Simulation summary

Formula & Symmetry & System & Functional & Remark & Result & observed \\
\hline
rutile-type chromium(IV) oxide & - & - & WC & - & density of states within about 0.2 eV of the Fermi level 0.260 states/eV per atom; spin polarisation near the Fermi level 100 %; largest spin moment on one atom 2.001 μB & - \\
Fe3CoB4 & Pm & -3.6% uniaxial strain along [010] & PW91 & - & calculated band gap 0.00 eV & - \\
rhombohedral ordered CdSe$_{0.5}$Te$_{0.5}$ & R$\bar{3}$m, #166 & ε_[0001] = +2.4%, uniaxial & revPBE+D3(BJ) & - & volume 24.7 Å³/atom & - \\
L12 Fe$_3$Ga & - & - & DFT-PBE & - & net moment 1.73 μB/atom & - \\
orthorhombic ZnSnO$_2$ & Imma, #74 & - & PBE+D3(BJ) & - & hole mass (harmonic mean over directions) 0.871 m_e & - \\
cubic CsRbMnH$_6$ & F$\bar{4}$3m, #216 & keeping the CsKMnH$_6$ lattice & SCAN & - & net moment 0.33 μB/atom & - \\
monoclinic WSnS$_3$Te & P2$_1$/m, #11 & - & rVV10 & without LO-TO splitting & top optical phonon 370 cm-1 & - \\
TaNbAl6 & P4/mmm & - & RPBE & doubtful: it includes the strain energy of another functional's geometry & energy of formation -0.20 eV/atom & - \\
trigonal silicon(IV) oxide & P3$_1$21, #152 & (0001)-plane biaxial strain: +2.4% & DFT (LDA) & - & lattice constant a 4.994 Å; lattice constant c 5.359 Å; density 2.585 g/cm³; mean distance to the nearest neighbour 1.614 Å; shortest distance from Si to its first shell of neighbours 1.614 Å; longest distance from Si to its first shell of neighbours 1.618 Å & unstrained SiO2 (α-quartz, P3121): density = 2.6 g/cm³ (single crystal); unstrained SiO2 (α-quartz, P3221): a = 4.914, c = 5.405 Å \\
half-Heusler LuPtBi & - & - & LAK & without LO-TO splitting & top optical phonon 131 cm-1 & - \\
trigonal FeCoNi & P3m1, #156 & ε_[0001] = -2%, uniaxial & DFT-PBEsol & - & net moment 1.54 μB/atom & unstrained Fe0.3333Co0.3333Ni0.3333 (alloy, Fm-3m): saturation moment per atom = 1.7 μB (5 K, SQUID magnetometry) \\
Sn2GeSi & R3m & -3% uniaxial strain along [0001] & DFT-PBE & doubtful & mean Fermi velocity 4.313 10⁵ m/s & - \\